{"formula": "Ti2CO2", "sg": "I-4m2", "case": "on the lattice of Ge2CO2", "xc": "PBE+D3(BJ)", "minimum optical phonon frequency ω_min at the Γ point (imaginary modes negative) [cm⁻¹]": 147.9}
{"formula": "Mo2SeTe3", "sg": "P3m1", "case": "-0.8% uniaxial strain along [0001]", "xc": "GW (G0W0 from PBEsol)", "calculated direct band gap [eV]": 1.112}
{"formula": "CdI2-type FeI2", "case": "+2% uniaxial strain along [11-20], other dimensions held", "xc": "r²SCAN+rVV10", "mean nearest-neighbour (NN) spacing [Å]": 2.810, "shortest bond length from I to its first coordination sphere [Å]": 2.810, "longest I–neighbour distance in the first coordination sphere [Å]": 2.837}
{"formula": "yttrium scandium aluminum nitride Y3Sc2AlN6", "sg": "P2/m", "xc": "r²SCAN", "m_h* (harmonic average over directions) [m_0]": 0.397}
{"formula": "SnSi5C6", "sg": "P3m1", "xc": "PBE", "m_h* (harmonic average over directions) [m_0]": 0.615}
{"formula": "Pb2HfZrO6", "sg": "P4/mmm", "xc": "LDA", "formation enthalpy [eV atom⁻¹]": -2.8}
{"formula": "Ta2Nb3VN6", "sg": "P3m1", "case": "P3m1 order with 5% unlike pairs", "xc": "r²SCAN", "energy relative to the P3m1 ordering with 10% unlike pairs [meV/atom]": 0.862}
{"formula": "cubic perovskite BaMoO3", "sg": "Pm-3m", "case": "at 15 GPa", "xc": "PBE", "unit-cell edge length a [Å]": 3.964, "density [g/cm3]": 7.499, "mean nearest-neighbour (NN) spacing [Å]": 2.146, "shortest bond length from Mo to its first coordination sphere [Å]": 1.982, "longest Mo–neighbour distance in the first coordination sphere [Å]": 1.982, "volume change [%]": -6.939, "observed": "BaMoO3 (cubic perovskite, Pm-3m) at ambient pressure: a = 4.04 Å, density 7.08 g/cm³ (theoretical density)"}
{"formula": "manganese vanadium oxide MnVO4", "sg": "Cmmm", "case": "-2% biaxial strain in the (001) plane", "xc": "PBE", "near-Fermi-level density of states (DOS, window half-width ≈ 0.2 eV) [states/eV per atom]": 0.457, "degree of spin polarisation around E_F [%]": 25.20, "maximum site-projected spin moment [Bohr magnetons]": 2.842, "strain energy [meV/atom]": 9.339, "mean in-plane normal stress in the tension-positive convention [GPa]": -7.320}
{"formula": "Ga2TeSe", "sg": "R3m", "case": "-3.6% biaxial strain in the (0001) plane, other dimensions held", "xc": "PET-OMAD-S+D3(BJ) (machine-learned potential)", "remark": "without LO-TO splitting", "highest Γ-point phonon frequency [cm⁻¹]": 312}
{"formula": "strontium titanium hafnium oxide SrTi2HfO6", "sg": "P4/mmm", "xc": "optB88-vdW", "calculated band-gap energy [eV]": 0.0}
{"formula": "W", "sg": "P6_3/mmc", "xc": "PET-OMat-S (machine-learned potential)", "volume [A^3/atom]": 17, "observed": "W (Im-3m): volume 15.85 Å³/atom (298 K, diffraction)"}
{"formula": "calcium lanthanum germanide Ca3LaGe8", "sg": "P-4m2", "case": "+1% biaxial strain in the (100) plane, other dimensions held", "xc": "r²SCAN", "near-Fermi-level density of states (DOS, window half-width ≈ 0.4 eV) [states/eV per atom]": 0.296, "strain energy [meV/atom]": 1.593, "mean in-plane normal stress in the tension-positive convention [GPa]": 1.277}
{"formula": "Ag2ClBr", "sg": "R-3m", "xc": "revPBE+D3(BJ)", "calculated direct band gap [eV]": 0.758}
{"formula": "NbMo3", "sg": "Cmmm", "xc": "optB88-vdW", "volume [A^3/atom]": 16}
{"formula": "Se", "sg": "P3_121", "xc": "r²SCAN+D3(BJ)", "remark": "doubtful: it relaxed to a cell whose proportions differ from the given one's by over 8%", "calculated direct band gap [eV]": 1.262, "observed": "smallest direct gap 1.95 eV (at an unstated temperature)"}